Ba2KP (space group R-3m); DFT-r2SCAN; volume per atom 56.8 Å³/atom
Ba2O16Te7 (space group P1); DFT-r2SCAN; volume per atom 18.3 Å³/atom
Bi2ClDyO4 (space group P4/mmm); DFT-r2SCAN; volume per atom 16.7 Å³/atom; vs observed: volume = 16.52 Å³/atom (diffraction)
YCuO2 (space group P2/c); r2SCAN+U; volume per atom 14.5 Å³/atom